Simulation summary

formula; space group; system; functional; remark; result; measured
monoclinic Rb₂YScSeS₃; Pm; -; DFT (LDA); -; calculated VBM–CBM gap 1.55 eV; -
SrAlSi; P4/nmm; -; DFT-HSE06; doubtful: it includes the strain energy of another functional's geometry; formation energy -0.29 eV/atom; -
akimotoite (MgSiO3); R-3; -; SCAN+rVV10; -; mean atomic volume 8.7 Å³ per atom; volume 8.75 Å³/atom (diffraction)
cubic manganese aluminum; Pm3̄m; -; DFT-r2SCAN; -; mean atomic volume 14.0 Å³ per atom; -
chalcopyrite BeSiAs₂; I4̄2d; -; DFT-PBEsol; -; mean atomic volume 18.7 Å³ per atom; -
monoclinic Hg₂MgZn₃S₆; Cm; applied [001]–[010] shear of +4.5%; DFT-PBEsol; -; "energy relative to the unstrained structure 2.916 meV atom⁻¹; shear component of the stress tensor 0.958 GPa"; -
trigonal Pt₂Ag; P3̄m1; -; HSE12; -; mean atomic volume 15.7 Å³ per atom; -
tetragonal MgAg₂SiTe₄; I4̄; -; PET-MAD-S 1.6 (machine-learned potential); -; formation energy -0.35 eV/atom; -
RbCaSbBr6; P312; -; DFT-PBEsol; -; "softest optical mode frequency at q = 0 (negative if unstable) 18.89 1/cm; orientationally averaged electronic relative permittivity εr,∞ 3.405; directionally averaged long-wavelength refractive index 1.845; ne − no -0.151"; -
trigonal Pb₂NH; P3̄m1; -; HISS+SOC; -; calculated VBM–CBM gap 0.00 eV; -
cubic BaY₃Pd; Pm3̄m; -; TPSS; doubtful; density of states within about 0.2 eV of the Fermi energy 1.401 states/eV per atom; -
trigonal Bi₄S₄I₃Cl; P3m1; -; HSE06+D3(BJ); -; "G_Hill 14.26 GPa; VRH Young's modulus 36.32 GPa; C11 66.18 GPa; C12 22.22 GPa; C13 13.19 GPa; C33 30.98 GPa"; -
tetragonal TaNbRu; I4mm; -; DFT-HSE06; -; mean atomic volume 16.4 Å³ per atom; -
tetragonal BeMg₃O₄; I4̄2m; -; r²SCAN+D3(BJ); -; mean atomic volume 10.3 Å³ per atom; -
monoclinic LuScAu₂O₆; P2/m; +3% isotropic strain within the (100) plane; DFT-HSE06; -; calculated VBM–CBM gap 1.51 eV; -
double perovskite Sr2AlTaO6; Fm-3m; +1.2% uniaxial strain along [001]; ωB97X; -; calculated VBM–CBM gap 10.36 eV; -
triclinic NbIO₄F₂; P1; -; rVV10; -; average bond length from Nb to its 4 closest atoms 1.935 Å; -
cubic RuRhGa₂; Fm3̄m; -; DFT-PBEsol; -; ρ(300 K) 4.7 μΩ-cm; -
Hf3WN4; Cmmm; -; HISS; -; density of states within about 0.2 eV of the Fermi energy 0.151 states/eV per atom; -
In3N2As; P63mc; -; DFT-r2SCAN; -; "density 6.427 g cm⁻³; mean nearest-neighbour (NN) spacing 2.241 Å; lattice parameter a 3.754 Å; c-axis lattice parameter 18.95 Å; mean distance between the In site and its first-shell neighbors 2.225 Å"; -
antiperovskite Ba₃SnO; -; -; SevenNet-0 (machine-learned potential); -; mean atomic volume 33.7 Å³ per atom; volume 32.34 Å³/atom (diffraction)
tetragonal Zn₂AuCu; P4/mmm; -; DFT-PBEsol; without LO-TO splitting; maximum zone-center phonon frequency (no LO-TO splitting) 195 1/cm; -
cubic CdRuNiPb; F4̄3m; -; DFT-PBEsol; without LO-TO splitting; maximum zone-center phonon frequency (no LO-TO splitting) 178 1/cm; -
trigonal CaBi₂O₆; P3̄1m; +0.5% isotropic strain within the (0001) plane; BLYP+D3(BJ); doubtful: it relaxed to a cell whose proportions differ from the given one's by over 8%; calculated VBM–CBM gap 0.28 eV; -
CaLaZr2O6; R32; -; SevenNet-l3i5 (machine-learned potential); -; mean atomic volume 14.0 Å³ per atom; -
Sr2PbO4-type dicadmium stannate; -; -; DFT-HSE06; -; calculated VBM–CBM gap 2.05 eV; -
tetragonal RhNi₂Ag₃; P4/mmm; -; DFT-PBEsol; -; formation energy 0.31 eV/atom; -
Be3Zn2Se5; R3m; -; r²SCAN+rVV10; -; mean atomic volume 19.2 Å³ per atom; -
orthorhombic Al₃P₂As; Imm2; -; optB88-vdW; -; mean atomic volume 21.6 Å³ per atom; -
triclinic Sc₂Cl₂I₃Br; P1; -; DFT (LDA); -; calculated lowest direct bandgap 1.899 eV; -
orthorhombic caesium nitrite; Amm2; -; HSEsol; -; calculated lowest direct bandgap 4.506 eV; -
tetragonal Hf₆ZrTiPd₄; I4mm; -; DFT-PBEsol; -; "density of states within about 0.4 eV of the Fermi energy 0.681 states/eV per atom; G_Hill 57.99 GPa; VRH Young's modulus 153.6 GPa; maximum phonon frequency at Γ (simulation cell) 227.6 1/cm; excess enthalpy over a mechanical mixture of P4mm Hf₃TiPd₂ and P4mm Hf₃ZrPd₂ 6.370 meV atom⁻¹; polycrystalline Poisson's ratio ν (Hill average) 0.324"; -